{"formula": "ZrHfBa2O6", "sg": "P4/mmm, No. 123", "xc": "DFT-PBEsol", "crystallographic density Dx [g/cm3]": 7.315, "mean distance to the closest neighbouring atom [Å]": 2.256, "a-axis length [Å]": 4.173, "c [Å]": 8.348, "average distance from the Ba site to its 12 nearest neighbors [Å]": 2.951}
{"formula": "willemite-II Si3N4", "case": "+2% biaxial strain in the (001) plane", "measured": "unstrained Si3N4 (phase not stated): density = 3.18 g/cm³ (ceramic, >99% pure)", "xc": "DFT-PBEsol", "crystallographic density Dx [g/cm3]": 3.402, "mean distance to the closest neighbouring atom [Å]": 1.756, "shortest Si–neighbor distance in the first coordination shell [Å]": 1.756, "maximum first-shell Si–neighbour separation r_max [Å]": 1.762, "strain perpendicular to the (001) plane [%]": -2.125}
{"formula": "KGe2Br5", "sg": "I4/mcm, No. 140", "xc": "DFT-PBEsol", "directional harmonic mean hole mass ⟨1/mh*⟩⁻¹ [m0]": 1.350, "G_Hill [GPa]": 8.31, "polycrystalline Young's modulus (Hill) [GPa]": 20.67, "elastic constant C11 [GPa]": 23.02, "elastic constant C12 [GPa]": 13.21}
{"formula": "Ni2Pd3CoFe2", "sg": "Amm2, No. 38", "xc": "PET-OMat-S (machine-learned potential)", "lowest zone-center optical phonon frequency (negative if imaginary) [cm^-1]": 95.36}
{"formula": "InTiScC", "sg": "P-6m2, No. 187", "xc": "DFT-PBEsol", "ΔHf [eV/atom]": -0.66}
{"formula": "AlGaN2", "sg": "Pmn21, No. 31", "measured": "Al0.5Ga0.5N (alloy, P63mc): electronic permittivity = 4.4 (film, in the basal plane, infrared ellipsometry)", "xc": "DFT-PBEsol", "lowest zone-center optical phonon frequency (negative if imaginary) [cm^-1]": 156.4, "one-third of the trace of the high-frequency dielectric tensor": 5.130, "isotropically averaged refractive index n(λ → ∞)": 2.265}
{"formula": "Sm4EuBa2O9", "sg": "R3, No. 146", "xc": "PBE+U", "volume [Å3/atom]": 18.1}
{"formula": "BaSrF4", "sg": "P4/mmm, No. 123", "xc": "DFT-PBEsol", "remark": "doubtful", "directional harmonic mean hole mass ⟨1/mh*⟩⁻¹ [m0]": 3.146}
{"formula": "AlN", "sg": "Fm-3m, No. 225", "case": "-1.6% biaxial strain in the (111) plane", "measured": "unstrained AlN (point group 6mm, P63mc): density = 3.26 g/cm³; unstrained AlN (rock-salt (B1), Fm-3m): a = 4.045 Å (X-ray powder diffraction)", "xc": "DFT-r2SCAN", "a-axis length [Å]": 3.994, "crystallographic density Dx [g/cm3]": 4.274, "mean distance to the closest neighbouring atom [Å]": 1.997, "shortest Al–neighbor distance in the first coordination shell [Å]": 1.997, "maximum first-shell Al–neighbour separation r_max [Å]": 1.997, "strain perpendicular to the (111) plane [%]": 0.231}
{"formula": "marcasite FeTe2", "xc": "DFT-PBEsol", "lowest zone-center optical phonon frequency (negative if imaginary) [cm^-1]": 114.3}
{"formula": "Ge2Si", "sg": "Fm-3m, No. 225", "xc": "RPBE", "volume [Å3/atom]": 21.0}
{"formula": "Ba2Cs", "sg": "P63/mmc, No. 194", "xc": "PW91", "ΔHf [eV/atom]": 0.14}
{"formula": "AlIn2N3", "sg": "Cmc21, No. 36", "case": "+3% biaxial strain in the (001) plane", "xc": "SevenNet-0 (machine-learned potential)", "E_strain [meV per atom]": 20.55, "half-trace of the in-plane stress tensor (compression negative) [GPa]": 7.407}
{"formula": "stishovite (SiO2)", "sg": "P42/mnm", "case": "+2.4% uniaxial strain along [110]", "measured": "unstrained SiO2 (amorphous): electronic permittivity = 2.13 (293 K, square of refractive index)", "xc": "DFT-PBE", "lowest zone-center optical phonon frequency (negative if imaginary) [cm^-1]": 226.1, "one-third of the trace of the high-frequency dielectric tensor": 3.485}
{"formula": "BN", "sg": "F-43m", "measured": "electronic permittivity = 4.5 (cubic, 300 K)", "xc": "DFT-PBEsol", "one-third of the trace of the high-frequency dielectric tensor": 4.632}
{"formula": "BiFeO3", "sg": "P4mm", "case": "at 3 GPa", "xc": "rev-vdW-DF2", "dilatation ΔV/V [%]": -3.343}
{"formula": "MoW3S2Se6", "sg": "Pm, No. 6", "case": "-1.5% uniaxial strain along [010]", "xc": "PET-MAD-S 1.6+D3(BJ) (machine-learned potential)", "E_strain [meV per atom]": 2.591, "uniaxial stress (+ tensile, − compressive) [GPa]": -2.858}
{"formula": "FePtNi6", "sg": "P4/mmm", "xc": "DFT (LDA)", "magnetic moment per atom [μ_B/atom]": 0.83}
{"formula": "Sr2PbRuO6", "sg": "P4/mmm", "xc": "SevenNet-0 (machine-learned potential)", "volume [Å3/atom]": 14.6}
{"formula": "AlGaAsSb", "sg": "I212121, No. 24", "xc": "PET-OMAD-S (machine-learned potential)", "Debye temperature from elastic constants [K]": 295.7}
{"formula": "Zr4GeAlC2", "sg": "P-6m2", "xc": "DFT-PBE", "crystallographic density Dx [g/cm3]": 5.959, "mean distance to the closest neighbouring atom [Å]": 2.471, "a-axis length [Å]": 3.330, "c [Å]": 14.17, "average distance from the Ge site to its 12 nearest neighbors [Å]": 3.124}
{"formula": "greenockite (CdS)", "case": "-1.2% biaxial strain in the (11-20) plane", "measured": "unstrained CdS (P63mc): density = 4.82 g/cm³ (300 K); unstrained CdS (hexagonal, P63mc): a = 4.14, c = 6.71 Å", "xc": "DFT-PBEsol", "a-axis length [Å]": 4.107, "c [Å]": 6.640, "crystallographic density Dx [g/cm3]": 4.883, "mean distance to the closest neighbouring atom [Å]": 2.515, "shortest Cd–neighbor distance in the first coordination shell [Å]": 2.515, "maximum first-shell Cd–neighbour separation r_max [Å]": 2.521}
{"formula": "W3V2", "sg": "C2/m, No. 12", "case": "+2.4% uniaxial strain along [001]", "xc": "DFT-PBE", "average DOS within approximately ±0.2 eV of the Fermi level [states/eV per atom]": 0.601}
{"formula": "zinc-blende HgSe", "sg": "F-43m, No. 216", "case": "+0.75% biaxial strain in the (001) plane", "measured": "unstrained HgSe (F-43m): volume = 27.98 Å³/atom (diffraction)", "xc": "DFT-r2SCAN", "volume [Å3/atom]": 29.6}